## NiPd$_{3}$Au$_{2}$Zn$_{2}$ [Fmmm]
r²SCAN results
bulk modulus K: 164 GPa

## AgCu$_{4}$ [P4/nmm]
PBEsol results
lattice constant a: 2.697 Å
unit-cell edge length c: 17.09 Å
calculated density: 9.673 g/cm3
average nearest-neighbor distance: 2.521 Å
minimum atomic pair distance r$_{min}$: 2.476 Å

## HfSnS$_{4}$, two-dimensional (2D) nanosheet
r²SCAN results
calculated maximum bandgap in the neighbourhood of the Fermi energy: 1.421 eV
calculated energy of the lowest unoccupied state relative to the highest occupied state: 1.421 eV

## RbAuI4O12 [C2]
DD-PBE0 results
calculated maximum bandgap in the neighbourhood of the Fermi energy: 4.523 eV
calculated energy of the lowest unoccupied state relative to the highest occupied state: 4.523 eV
measured: band gap = 2.5 eV